DFT-r2SCAN gives orthorhombic NbV2Ir5 (Amm2, orthorhombic) a volume per atom of 14.3 A^3/atom.
DFT-r2SCAN predicts that La2CuZnSi2 (P-6m2) has a volume per atom of 22.1 A^3/atom.
In experiments on Dy2AuAl6Si4 (R-3m), the volume is 19.61 Å³/atom (293 K, diffraction). DFT-r2SCAN predicts that rhombohedral Dy2AuAl6Si4 (R-3m, rhombohedral) (remark: not the ground state) has a volume per atom of 19.9 A^3/atom.
DFT-r2SCAN predicts that rhombohedral Mg4PdAu2 (R-3m, rhombohedral) has a volume per atom of 18.6 A^3/atom.